Computed values

Calculations on niobium metal with GGA-PBE yield a DOS within ~0.4 eV of E_F of 1.345 states/eV per atom.
With HSE06@PBE, we obtain for ordered Ga0.5Al0.5As0.5P0.5 (010) (space group No. 8) (5.9 Å slab) an ionisation energy of 5.79 eV.
With HSE06@PBE, we obtain for ordered In0.5Al0.5P0.5As0.5 (11-20) (space group No. 160) (4.1 Å slab) a computed band gap of 2.63 eV.
With GGA-PBEsol, we obtain for Cu3Ti-type Cu3Sn a DOS within ~0.2 eV of E_F of 0.271 states/eV per atom.
Calculations on Al2AsBi (11-20) (space group No. 160) (6.3 Å slab) with MACE-MPA-0 (machine-learned potential) yield a surface energy σ of 0.36 J m⁻².
With LDA, we obtain for germanium monosulfide (space group No. 160) a mean atomic volume of 18.7 Å^3/atom. In the lab, GeS (Pnma) shows a volume of 20.48 Å³/atom (diffraction).
With GGA-PBEsol, we obtain for the (111) surface of AuCu3-type YSn3 (space group Pm-3m) (5.4 Å film) a mean nearest-neighbor separation of 3.248 Å, an extent of the slab's atomic coordinates along the surface normal of 2.737 Å and a shortest interatomic distance of 3.248 Å.
Calculations on zinc(II) oxide (10-10) (11.4 Å slab) with PBE+D3(BJ) (remark: doubtful: it includes the strain energy of another functional's geometry) yield a surface energy σ of 1.12 J m⁻².
With GGA-PBE, we obtain for a film with its surfaces parallel to the (11-20) planes of Si5C (approx. thickness: 7 Å, orientation: {110} (parent cubic basis)) a DOS within ~0.2 eV of E_F of 0.195 states/eV per atom.
Calculations on GaAlBi2 (space group P3m1) with SevenNet-l3i5 (machine-learned potential) yield a bulk elastic modulus of 39 GPa.
Calculations on Nb substituting for Ta in ferroelectric LiTaO3 (space group R3c) (1 in 8) with PBE0@PBE yield a computed largest spacing between adjacent energy levels near the Fermi level of 6.278 eV and a computed E_gap (HOMO-LUMO) of 6.278 eV. As measured, undoped LiTaO3 (R3c) has a band gap of 4.53 eV (powder, diffuse reflectance).
With HSE06@PBE, we obtain for alpha-quartz silicon dioxide a computed band gap of 7.67 eV. In experiments on SiO2 (P3221), the band gap is 8.9 eV (hexagonal, direct).
Calculations on SrCu2O3 (space group No. 59) with GGA-PBE yield a mean atomic volume of 13.7 Å^3/atom.
Calculations on a neutral Na-on-Ag antisite (next to 6 Cl) in Ag2Na2Cl3Br (space group Pmm2) (under +2.4% of biaxial strain in the (001) plane (on the ordered crystal's own axes), 32-atom cell, from the pure elements) with PET-MAD-S 1.6 (machine-learned potential) yield a defect formation energy of -2.95 eV.
Calculations on the (100) surface of D022 VPt3 (space group I4/mmm) (5.8 Å film) with PET-OMat-S (machine-learned potential) yield a surface energy σ of 2.24 J m⁻².
With LDA, we obtain for GaSn (10-10) (space group No. 194) (15.3 Å slab) a DOS within ~0.2 eV of E_F of 0.404 states/eV per atom.